{"compound": "ordered Ge₀.₂₅Si₀.₇₅", "space_group": "Pmn2₁, #31", "method": "GGA-PBEsol", "remark": "without LO-TO splitting", "maximum zone-center phonon frequency (no LO-TO splitting) [cm-1]": 494, "lab value": "Ge0.25Si0.75 (diamond-type random alloy, Fd-3m): highest zone-centre phonon 502 cm⁻¹ (film, 300 K, Raman scattering)"}
{"compound": "In₂O₃", "space_group": "R3̄, #148", "system": "under +1.5% shear between [112̄0] and [11̄00]", "method": "GGA-PBEsol", "lowest zone-centre optic mode frequency (negative when imaginary) [cm-1]": 107.5}
{"compound": "HfZrSnN", "space_group": "P6̄m2, #187", "method": "GGA-PBEsol", "bulk elastic modulus [GPa]": 155}
{"compound": "ordered Zn₀.₂Cd₀.₈Se", "space_group": "I4̄, #82", "method": "GGA-PBEsol", "CBM effective mass [m₀]": 0.06}